formula & symmetry & system & method & remark & result & experiment \\
\hline
Cu$_2$PtNiSr$_4$P$_4$ & Imm2, No. 44 & - & r2SCAN-L & doubtful & D(E) averaged from about 0.4 eV below to about 0.4 eV above E$_F$ 0.331 states/eV per atom & - \\
Al$_5$Ge$_3$ & P1, No. 1 & - & MACE-MPA-0 (machine-learned potential) & - & bulk elastic modulus 45 GPa & - \\
chalcopyrite zinc tin diarsenide & - & under biaxial strain of -0.5% in the (001) plane & GW (G₀W₀@HSE06) & - & theoretical smallest valence-to-conduction band gap at the same k-point 0.785 eV & unstrained ZnSnAs2 (I-42d): band gap 0.7 eV \\
ilmenite-type magnesium metagermanate & R$\bar{3}$, No. 148 & uniaxial strain ∥ [0001]: -2% & HSE & - & theoretical smallest valence-to-conduction band gap at the same k-point 6.002 eV & unstrained MgGeO3 (Pbca): optical gap 5.68 eV (polycrystal, 295 K, diffuse reflectance) \\